First-principles data

YAgCuIn [Imm2]; HSE12s; theoretical bandgap 0.00 eV
Sr2Mn2OTe2F2 [I4/mmm], -1.5% uniaxial strain along [110]; DFT-HSE06; theoretical bandgap 2.34 eV
A-type lanthanum oxide, under uniaxial strain of +3% in the [112̄0] direction, other dimensions fixed; DFT-r2SCAN; low-frequency dielectric constant 31.4 [lab value: unstrained La2O3 (hexagonal, P-3m1): static permittivity 30]
Zr₂RuSi₂ [Immm]; DFT-r2SCAN (remark: without LO-TO splitting); top zone-centre optical mode 432 1/cm
h-BN [P63/mmc], +3.6% shear strain between [11-20] and [0001]; HSE12s; theoretical smallest direct gap 6.085 eV [lab value: BN (hexagonal (layered), P63/mmc): smallest direct gap 6.42 eV (film, 300 K, photocurrent excitation spectroscopy)]
CoPS [P213]; LDA+U; ω_max(Γ) of the simulation cell 491.1 1/cm
Ti₄AuZn [P4/mmm]; DFT-PBEsol; density of states within about 0.2 eV of the Fermi energy 0.702 states/eV per atom; G_Hill 60.01 GPa; isotropic Young's modulus in the Voigt–Reuss–Hill (VRH) scheme 156.9 GPa; elastic stiffness c11 214.2 GPa; elastic stiffness c12 71.04 GPa; elastic stiffness c13 124.7 GPa
K2MgCdSb2 [P-4m2]; DFT-r2SCAN; atomic volume 32.0 Å3/atom